Calculated properties

Task: estimate the HSE result for Na4Cu2S3 (C2/m).
Answer: calculated smallest valence-to-conduction band separation at the same k-point 2.57 eV

Q: What does r²SCAN+rVV10 give for gadolinium diiodide (P2/c, no. 13)?
A: The maximum magnetic moment on an individual atom is 7.29 μ_B, the μ_0M_s is 0.00 T, the spin polarization ratio at the Fermi energy (absolute value) is 0.0 % and the energy of the lowest non-ferromagnetic order relative to the ferromagnetic state is -5.8 meV per magnetic atom.
Experimentally, GdI2 (P63/mmc) has a saturation moment per atom of 2.443 μB (powder, magnetisation).

Task: estimate the r²SCAN+rVV10, from the elastic constants result for Cs2BeSiO4 (C2).
Answer: longitudinal elastic wave velocity of the polycrystalline aggregate 3.90 km/s, vt (polycrystal) 1.97 km/s and Debye temperature (TD) derived from the elastic tensor 228 K

Task: estimate the r²SCAN result for Ti2Ni2GeSi (Pmc2_1, no. 26).
Answer: net spin moment 0.00 μB/atom

Q: What does HSEsol give for TlAu3Se2 (P-3m1, no. 164)?
A: The calculated smallest valence-to-conduction band separation at the same k-point is 1.45 eV, the crystal density is 9.89 g/cm³ and the energy relative to the most stable decomposition products is 70 meV per atom.

Task: estimate the r²SCAN result for V2BP (P6_3/mmc, no. 194).
Answer: net spin moment 0.00 μB/atom

Task: estimate the r²SCAN+rVV10 result for Pd3Se3SCl2 (Cm).
Answer: crystal density 5.73 g/cm³, energy relative to the most stable decomposition products 35 meV per atom and cohesion energy 3.47 eV/atom

Q: What does r²SCAN give for Mn5AuSn2 (P4/mmm, no. 123)?
A: The maximum magnetic moment on an individual atom is 4.09 μ_B, the μ_0M_s is 0.00 T, the spin polarization ratio at the Fermi energy (absolute value) is 0.0 % and the energy of the lowest non-ferromagnetic order relative to the ferromagnetic state is -85 meV per magnetic atom.

Task: estimate the r²SCAN result for K4Cr3O6Cl7 (C2/m).
Answer: calculated E_gap 1.34 eV

Task: estimate the r²SCAN result for CdMn3S4 (P-43m, no. 215).
Answer: E(trial's own order) − E(lowest order found, collinear or not) 14.1 meV per magnetic atom, noncollinear stabilization energy with the crystal structure held fixed 15.0 meV per magnetic atom, spin-spin angle θij of the nearest noncollinear pair 126 degrees, energy gain of noncollinear order over the lowest collinear state 14.1 meV per magnetic atom, noncoplanar stabilization energy relative to the most stable coplanar or collinear spin configuration 0.7 meV per magnetic atom and stabilization energy of the lowest collinear or noncollinear state relative to the ferromagnet 144 meV per magnetic atom

Q: What does r²SCAN give for ZrCu4Al (F-43m, no. 216)?
A: The net spin moment is 0.00 μB/atom.

Q: What does r²SCAN+U give for LiAlV4O6 (C2/m, no. 12)?
A: The maximum magnetic moment on an individual atom is 2.15 μ_B, the μ_0M_s is 0.00 T and the energy of the lowest non-ferromagnetic order relative to the ferromagnetic state is -317 meV per magnetic atom.